the RbSrCl2Br (101) surface in P4/mbm, tetragonal (9.4-Å-thick slab) was studied in DFT-HSE06, where its theoretical direct band gap equals 5.405 eV.
Within DFT-PBEsol, the ordered Hg0.5Zn0.5S0.5Se0.5 (11-20) surface in R3m, rhombohedral (4.0-Å-thick slab) is found to have a theoretical direct band gap of 1.820 eV.
the SrLa2SnO6 (001) surface in P2_1/c, monoclinic (6.0-Å-thick slab) was studied in r2SCAN+D3(BJ), where its theoretical direct band gap equals 2.911 eV.
the CdHg2Se3 (010) surface in Cc, monoclinic (19.5-Å-thick slab) was studied in HISS, where its theoretical direct band gap equals 1.185 eV.
Within HISS, a two-dimensional crystal of ScBi2SbTe6 in Pm, monoclinic (layer count 1) is found to have a theoretical direct band gap of 1.788 eV and a mh* (harmonic average over directions) of 0.517 mₑ.
The (010) surface of SnGe3Se3Te in Cm (6.1 Å film) was studied in DFT-HSE06, where its theoretical direct band gap equals 1.432 eV.
Within DFT-PBEsol, Cs2ThI6 in P-3m1, trigonal is found to have a theoretical direct band gap of 3.015 eV.
Within DFT-HSE06, the Pb3Sn2S4Se (100) surface in I4mm, tetragonal (8.3-Å-thick slab) is found to have a theoretical direct band gap of 1.337 eV.
A thin (11-20)-oriented layer of BaAlSnH (thickness: approx. 11 Å, indexing: ordered cell) was studied in HISS, where its theoretical direct band gap equals 0.984 eV.
A (010) slab of AlNbO4 (aluminum orthoniobate) in P2_12_12, orthorhombic (4.9-Å-thick slab) was studied in DFT-r2SCAN, where its theoretical direct band gap equals 2.974 eV.
Within r2SCAN+SOC, Ba2CN2Br2 in C2/m is found to have a theoretical direct band gap of 4.462 eV.
Ga2AlP2Sb in Cm, monoclinic was studied in PBEsol+D3(BJ), where its theoretical direct band gap equals 0.839 eV.
Within TASK, the (100) surface of CaGa2SiN4 in I-42m (12.3 Å film) is found to have a theoretical direct band gap of 1.548 eV.
Within DFT-HSE06, the ordered Cd0.2Hg0.8S0.2Te0.8 (010) surface in Imm2, orthorhombic (11.3-Å-thick slab) is found to have a theoretical direct band gap of 1.235 eV.
In experiments on Cs2SnBr4I2 (alloy, Fm-3m), the optical gap is 1.63 eV (film, UV-vis-NIR absorption edge). Within DFT-HSE06, the Cs2SnBr4I2 (100) surface in I4/mmm, tetragonal (15.9-Å-thick slab) is found to have a theoretical direct band gap of 2.121 eV.
Within DFT-HSE06, a thin (010)-oriented layer of FrNa2Bi (thickness t ≈ 8 Å (ordered-cell indices), K substitution at the outermost Na sites) is found to have a theoretical direct band gap of 0.354 eV.
Within HISS, the ordered CdS0.2Se0.2Te0.6 (010) surface in Cm, monoclinic (6.7-Å-thick slab) is found to have a theoretical direct band gap of 2.650 eV.
Within HSE12s, the Bi3SbSe6 (010) surface in P2_1/m, monoclinic (6.1-Å-thick slab) (remark: doubtful: the cells may differ in a second way, such as a distortion that only some of them made, so their differences needn't come from the stated change) is found to have a theoretical direct band gap of 1.558 eV.
Within DFT-HSE06, the ordered In0.8Al0.2As (100) surface in I-4, tetragonal (19.0-Å-thick slab) is found to have a theoretical direct band gap of 1.441 eV.
Within DFT-HSE06, ordered Ta0.5Nb0.5N in Imm2, orthorhombic is found to have a theoretical direct band gap of 1.135 eV.
HBiSe2O6 in Cmc2_1, orthorhombic was studied in HSE12, where its theoretical direct band gap equals 5.416 eV.
the ullmannite-type IrSbSe (001) surface (6.2-Å-thick slab) was studied in evGW0@PBEsol, where its theoretical direct band gap equals 0.911 eV.
SrMg2O3 in Immm was studied in HISS+SOC, where its theoretical direct band gap equals 5.972 eV.
InTaOBr4 in C2, monoclinic was studied in HSEsol+SOC, where its theoretical direct band gap equals 1.770 eV and its mh* (harmonic average over directions) equals 0.476 mₑ.